orthorhombic TiHf2NbO8 (Cmm2, #35) by GGA-PBEsol → electronic density of states near the Fermi level (within about 0.4 eV) 0.401 states/eV per atom, spin polarisation of the electronic states near the Fermi level 47.83 %, maximum spin magnetic moment on a single atom 0.340 Bohr magnetons
rhombohedral cadmium diiodide (R-3m, #166) by PBE0@PBE → calculated direct gap E_g,dir 3.711 eV [measured: CdI2 (P63mc): smallest direct gap = 3.8 eV (at an unstated temperature, by optical reflectivity, on a single crystal)]
trigonal TaWSSe3 (P3m1, #156) by r²SCAN (remark: doubtful: it includes the strain energy of another functional's geometry) → E_form -0.82 eV/atom
orthorhombic NbTi3Si4 (Pmmm, #47) by GGA-PBEsol → E_form -0.56 eV/atom
monoclinic InGa2Al3N6 (Cm, #8), under an applied pressure of 8 GPa by GGA-PBE → lattice parameter a 11.69 Å, lattice parameter b 3.178 Å, lattice parameter c 7.588 Å, density 5.114 g/cm³, mean NN distance 1.907 Å, shortest bond length from N to its first coordination sphere 1.856 Å
pyrochlore Lu2Ti2O7 (Fd-3m) by PBE0 → calculated energy gap 5.07 eV
2H-copper indium oxide (P6_3/mmc, #194), uniaxial strain ε = +2% along [0001] by mBJ → CBM effective mass 0.56 m0
monoclinic Sc2MgCdAl2O8 (Pm, #6) by GGA-PBEsol → mean atomic volume 11.3 A^3/atom
rhombohedral Pt4Bi7Sb (R3, #146), (0001) in-plane biaxial strain of -0.8% by GGA-PBEsol → relative change in the (0001) interplanar spacing 0.967 %
GaAl2P3 (I-4m2), +1% biaxial strain in the (100) plane by GGA-PBEsol → lowest optical phonon frequency at Γ (imaginary shown as negative) 106.0 cm-1, mean clamped-ion dielectric constant 9.098, directionally averaged long-wavelength refractive index 3.016
WMo3S8 (Cm), +1.5% uniaxial strain along [001], other dimensions held by PBE+D3(BJ) → E(ε) − E(0) 2.790 meV/atom, uniaxial stress (tension positive) 3.398 GPa
YAlO3 (R-3c) by r²SCAN → density 5.396 g/cm³, mean NN distance 1.959 Å, lattice parameter a 5.259 Å, lattice parameter c 12.63 Å, minimum nearest-neighbour distance for Al 1.887 Å [measured: YAlO3 (orthorhombic perovskite, Pnma): density = 5.35 g/cm³]
molybdenum by GGA-PBEsol → mean atomic volume 15.4 A^3/atom [measured: volume = 15.57 Å³/atom (diffraction)]
ZrSSe, two-dimensional structure by r²SCAN → calculated energy gap 0.77 eV
tetragonal TaZrCu (I4mm, #107) by MACE-MPA-0 (machine-learned potential) → elastic tensor component C44 50.04 GPa, ν_H 0.384, speed of sound (longitudinal, polycrystalline) 3.921 km/s, transverse sound velocity v_t of the polycrystalline aggregate 1.702 km/s, elastic Debye temperature θ_D 219.9 K
nickel by GGA-PBE → mean atomic volume 10.9 A^3/atom [measured: volume = 10.94 Å³/atom (diffraction)]
hexagonal carborundum (P6_3/mmc, #194) by GFN1-xTB (tight binding) → mean atomic volume 9.6 A^3/atom [measured: SiC (27-layer polytype, R3m): volume = 10.34 Å³/atom (diffraction)]
tetragonal Ta2NbC2Si (I4mm, #107) by GGA-PBEsol → lattice parameter a 3.069 Å, lattice parameter c 17.59 Å, density 10.16 g/cm³, mean NN distance 2.248 Å
trigonal AuBiSe2 (P3m1, #156), under an applied pressure of 4 GPa by r²SCAN → calculated energy gap 0.00 eV
hexagonal InMnO3 (P6_3/mmc, #194), ferromagnetic by r²SCAN → electronic density of states near the Fermi level (within about 0.2 eV) 0.100 states/eV per atom, spin polarisation of the electronic states near the Fermi level 99.92 %, maximum spin magnetic moment on a single atom 3.269 Bohr magnetons [measured: InMnO3 (P63cm): ordered moment = 3.25 μB (for Mn, at 1.5 K, by neutron diffraction, on a powder)]
CdZn5O6 (Cm), +2.4% biaxial strain in the (100) plane by PBE0@PBE → calculated direct gap E_g,dir 2.661 eV
rhombohedral Cr3FeSi4 (R3, #146), +3.6% biaxial strain in (0001), no Poisson relaxation by GGA-PBE (remark: doubtful) → E(ε) − E(0) 41.30 meV/atom
M'-yttrium orthotantalate (P2/c, #13) by SevenNet-l3i5+D3(BJ) (machine-learned potential) → E_form -3.31 eV/atom [measured: formation enthalpy = -2067 kJ/mol, or -3.571 eV/atom (M' monoclinic, powder, 298 K, oxide melt solution calorimetry with literature oxide enthalpies)]
hexagonal diamond elemental silicon by GGA-PBE → elastic tensor component C33 205.0 GPa, elastic tensor component C44 48.74 GPa, ν_H 0.219, empirically predicted hardness H_V 9.277 GPa, speed of sound (longitudinal, polycrystalline) 8.651 km/s, transverse sound velocity v_t of the polycrystalline aggregate 5.190 km/s [measured: Si (Fd-3m): Poisson's ratio = 0.279, microindentation hardness = 1150 kgf/mm², or 11.28 GPa, longitudinal speed of sound = 9.04 km/s, transverse speed of sound = 5.34 km/s]